Computed values

formula	symmetry	case	theory	remark	volume [A^3/atom]	measured
CdSn2As2	R-3m	-	r2SCAN+rVV10	-	24.2	-
CuSeO3	P-1	-	rVV10	not the ground state	14.3	CuSeO3 (P21/c): volume 13.36 Å³/atom (diffraction)
Sn3Se4	Pbam	-	HISS	doubtful: it relaxed to a cell whose proportions differ from the given one's by over 8%	29.8	-
HgSnSe	Cmme	at 6 GPa	HSE	-	24.0	-
RuAl2	Fddd	-	rSCAN	-	13.7	-
HfTaCSb	P-6m2	-	HSE	-	16.4	-
W2Ni6MgZn3	I4mm	-	r²SCAN	-	12.4	-
zinc-blende InBi	-	-	r2SCAN-L	-	39.2	InBi (P4/nmm): volume 29.88 Å³/atom (diffraction)